compound  symmetry  case  theory  remark  calculated band gap [eV]  experiment
CHfN<sub>3</sub>V<sub>3</sub>  Amm2  -  r2SCAN  -  0.0  -
4H-ZnS  P63mc  +0.5% uniaxial strain along [0001]  r2SCAN  -  2.7  unstrained ZnS (4H, P63mc): band gap = 3.85 eV
Hg<sub>4</sub>Se<sub>3</sub>Te  P3m1  -  TASK  -  0.0  -
Sr2PtSe  R-3m  -  LDA  -  1.1  -
Br<sub>3</sub>ClRb<sub>4</sub>  Pm-3m  -  HSE06  -  5.5  -
Bi<sub>2</sub>Cr<sub>3</sub>  R-3m  -  OFR2  -  0.0  -
Ag2Zn5Al  I4/mmm  -  r²SCAN+SOC  -  0.0  -
C<sub>4</sub>MoSnW<sub>2</sub>  P3m1  -  r2SCAN  -  0.0  -
Cs2NaInCl6  Fm-3m  -  TPSSh  -  4.2  optical gap = 4.9 eV (powder, UV-vis absorption)
Al<sub>4</sub>AsNP<sub>2</sub>  Pm  cell parameters taken from Ga<sub>4</sub>NP<sub>2</sub>As  HSE06  -  0.5  -
C<sub>5</sub>Si<sub>2</sub>TiW<sub>2</sub>  P3m1  -  HSE06  -  0.0  -
C<sub>3</sub>Si<sub>2</sub>Zr  Imm2  -  LDA  -  0.3  -
SbTe<sub>2</sub>  C2/m  -  BEEF-vdW  -  0.0  -
wurtzite BeO  -  under +1.8% shear between [11-20] and [0001]  DD-RSH-CAM  -  11.7  unstrained BeO (P63mc): band gap = 10.5 eV
K<sub>2</sub>S<sub>3</sub>SbScTe  Pm  -  HSE06  -  1.9  -
Ag<sub>3</sub>CrSe<sub>4</sub>  P-43m  -  TASK  -  0.0  -
InAlP2  P-4m2  +3% biaxial strain in the (001) plane  GW (G0W0@r²SCAN)  -  2.4  Al0.5In0.5P (alloy, F-43m): smallest direct gap = 2.61 eV (film, 6e+17 carriers per cm³, p-type cladding layer in laser structure, photoreflectance)
brownmillerite-type Al<sub>2</sub>Ca<sub>2</sub>O<sub>5</sub>  -  -  r²SCAN0  -  6.5  -
Cd<sub>3</sub>MgS<sub>4</sub>  P3m1  -  GW (G0W0@r²SCAN)  -  2.7  -
NaCl-type SeSr  -  -1.2% biaxial strain parallel to (001)  HSE06  -  3.1  unstrained SeSr (Fm-3m): band gap = 3.81 eV (single crystal, optical spectra)
rock-salt BaO  Fm-3m  -  HSE06  -  3.2  band gap = 4.0 eV (rocksalt)
rock-salt CCr  -  -  mBEEF  -  0.0  -
CdCu<sub>2</sub>Se<sub>4</sub>Sn  I-42m  cell parameters taken from Cu<sub>2</sub>ZnSnSe<sub>4</sub>  HSE06  -  0.8  unstrained CdCu2Se4Sn (tetragonal, I-42m): band gap = 0.96 eV
RuO2  P42/mnm  +1% uniaxial strain along [100]  PBEsol  -  0.0  unstrained RuO2 (rutile, P42/mnm): band gap = 0 eV (metallic, no gap)
Al<sub>4</sub>As<sub>3</sub>GaNP  Cm  -  BLYP  -  0.6  -
Mo<sub>2</sub>Ta  P4/mmm  -  HISS  -  0.0  -
AgAsNa<sub>2</sub>  Cmcm  -  GW (G0W0@r²SCAN)  -  1.1  -
B<sub>2</sub>CLaPd<sub>2</sub>  I4/mmm  -  HISS  -  0.0  band gap = 0 eV (LuNi2B2C type, a metal, no gap)
Al<sub>2</sub>GaInP<sub>4</sub>  R3m  -  HSE12s  -  1.8  -
Fe<sub>2</sub>Na<sub>2</sub>OTe<sub>2</sub>  I4/mmm  cell parameters taken from Na<sub>2</sub>Fe<sub>2</sub>OSe<sub>2</sub>  HSE06  doubtful  0.8  -
Cd<sub>3</sub>Mg<sub>2</sub>SSe<sub>4</sub>  R3m  +0.75% biaxial strain parallel to (0001)  HSE06  -  2.0  -
9R-BaO<sub>3</sub>Si  -  -  HSE12+SOC  -  5.9  -